First-principles data

crystal; space group; case; method; remark; result; measured
monoclinic Au2SrGeS2Se2; C2, monoclinic; -; DFT-PBEsol; -; lowest optical phonon at the zone centre (negative if imaginary) 31.00 cm⁻¹; -
Rb2Na2MgZn3As4; Fmm2; at 4.5 GPa; hybrid DFT (HSE06); -; "longest distance from Na to its first shell of neighbours 3.193 Å; change in volume -12.81 %"; -
orthorhombic Sb2Se3; Pnma, orthorhombic; (010) biaxial strain, ε = -3%; SevenNet-0+D3(BJ) (machine-learned potential); -; volume 25.2 Å³ per atom; unstrained Sb2Se3 (Pnma): volume = 27.09 Å³/atom (diffraction)
tetragonal Ga3NiLa; I-4m2, tetragonal; -; hybrid DFT (HSE06); without LO-TO splitting; highest zone-center phonon frequency 236 cm⁻¹; -
rhombohedral YCaS2; R-3m, rhombohedral; -; OFR2; -; volume 21.3 Å³ per atom; -
orthorhombic ordered Al0.75In0.25OCl; Fmm2, orthorhombic; -; HSE06+D3(BJ); -; theoretical band gap 5.96 eV; -
trigonal Mg5SrSb4; P-3m1, trigonal; -; r2SCAN0; -; theoretical band gap 1.74 eV; -
trigonal AgAlSeS; P3m1, trigonal; -; AM05; -; volume 19.4 Å³ per atom; -
monoclinic YHOSe; P21/m, monoclinic; (001)-plane biaxial strain: -4.5%, cell clamped out of plane; hybrid DFT (HSE06); -; lowest optical phonon at the zone centre (negative if imaginary) 96.29 cm⁻¹; -
K3Ag3As2; R-3m; -; DFT-PBEsol; doubtful; static dielectric constant 14.0; -
LiCa2AgBr6; R3; on the lattice of LiCa2AgCl6; DFT (r2SCAN); -; "mean distance to the nearest neighbour 2.629 Å; mean distance from the Br site to its 4 nearest neighbours 2.732 Å"; -
rhombohedral Pd3Se2; R32, rhombohedral; under 10 GPa; HSEsol; -; volume 16.8 Å³ per atom; -
monoclinic InTl3Ba4P4; Cm, monoclinic; -; DFT-PBEsol; -; formation energy -0.69 eV per atom; -
Pd5Sn; R32; -; DFT (r2SCAN); -; "density of states within about 0.2 eV of the Fermi level 0.575 states/eV per atom; Drude plasma energy (mean over directions) 4.736 eV; Drude plasma energy (in the basal plane) 5.186 eV; Drude plasma energy (along c) 3.672 eV; resistivity times mean free path, ρλ (mean over directions) 11.31 10⁻¹⁶ Ω m²; resistivity times mean free path, ρλ (in the basal plane) 9.488 10⁻¹⁶ Ω m²"; -
rhombohedral InZnAg2; R3m, rhombohedral; -; DFT-PBEsol; -; bulk modulus 71 GPa; -
Ga2O3; Pbcn; +2% biaxial strain in the (100) plane; DD-r2SCANH; -; theoretical smallest direct gap 5.132 eV; unstrained Ga2O3 (β, C2/m): smallest direct gap = 4.9 eV (ARPES)
tetragonal BaHN; I4mm, tetragonal; -; hybrid DFT (HSE06); -; theoretical band gap 2.71 eV; -
orthorhombic BeCd3SeTe3; Pmm2, orthorhombic; -; mBJ; -; theoretical smallest direct gap 1.929 eV; -
cubic PtBe5; F-43m, cubic; +2.25% shear, axes [001] and [110]; DFT (r2SCAN); -; "mean distance to the nearest neighbour 2.210 Å; shortest distance from Be to its first shell of neighbours 2.085 Å; longest distance from Be to its first shell of neighbours 2.611 Å"; -
rhombohedral ZnNa4As2; R-3m, rhombohedral; -; DFT-PBEsol; doubtful; "mean electronic relative permittivity 6.485; long-wavelength refractive index (mean over directions) 2.547"; -
orthorhombic ZrSi2; Cmcm, orthorhombic; (001) biaxial strain, ε = -3%; OFR2; -; theoretical band gap 0.00 eV; unstrained ZrSi2 (Cmcm): band gap = 0 eV (metallic, no gap)
trigonal Zn3Hg3S4Se2; P3m1, trigonal; -; DFT (r2SCAN); doubtful; lattice thermal conductivity along the c axis at 300 K 0.596 W/(m K); -
defect stannite In2ZnSe4; -; -; DFT-PBEsol; -; volume 26.6 Å³ per atom; In2ZnSe4 (I-4): volume = 26.60 Å³/atom (diffraction)
rhombohedral NiBaF6; R-3, rhombohedral; -; hybrid DFT (HSE06); -; theoretical smallest direct gap 4.295 eV; -
tetragonal Co4Si; I4/m, tetragonal; -0.5% uniaxial strain parallel to [001]; MACE-MPA-0 (machine-learned potential); -; lowest optical phonon at the zone centre (negative if imaginary) 169.0 cm⁻¹; -
monoclinic SnCaSr2Te2Se2; P2/m, monoclinic; -; PET-MAD-S 1.6 (machine-learned potential); -; "shear modulus (Hill average) 26.85 GPa; Young's modulus (Hill average) 66.41 GPa; highest zone-centre vibration of the computed cell 216.6 cm⁻¹; energy of mixing from Sr2CaSnTe4 and Sr2CaSnSe4 in the P2/m structure 44.73 meV/atom; Poisson's ratio (Hill average) 0.237; longitudinal speed of sound in a polycrystal 4.011 km/s"; -
MgNi4Sb; F-43m; -; PET-OMat-S (machine-learned potential); -; "longitudinal speed of sound in a polycrystal 4.922 km/s; transverse speed of sound in a polycrystal 2.430 km/s; elastic Debye temperature 340.3 K"; -
cubic ordered Mo3Ge0.5Si0.5; Pm-3, cubic; -; TPSS; -; density of states within about 0.2 eV of the Fermi level 0.505 states/eV per atom; -
trigonal ordered Mg0.25Hg0.5Zn0.25Te; P3m1, trigonal; +3.38% shear, axes [11-20] and [0001]; optB88-vdW; -; theoretical smallest direct gap 0.190 eV; -
TiNbCuAl3; R3m; -; HISS; -; density of states within about 0.4 eV of the Fermi level 0.391 states/eV per atom; -
MgZnSSe; P-4m2; +1% biaxial strain in the (001) plane; r2SCAN+D4; -; static dielectric constant 7.8; -
trigonal WTaSe2Te2; P3m1, trigonal; -; r2SCAN+rVV10; -; theoretical band gap 0.00 eV; -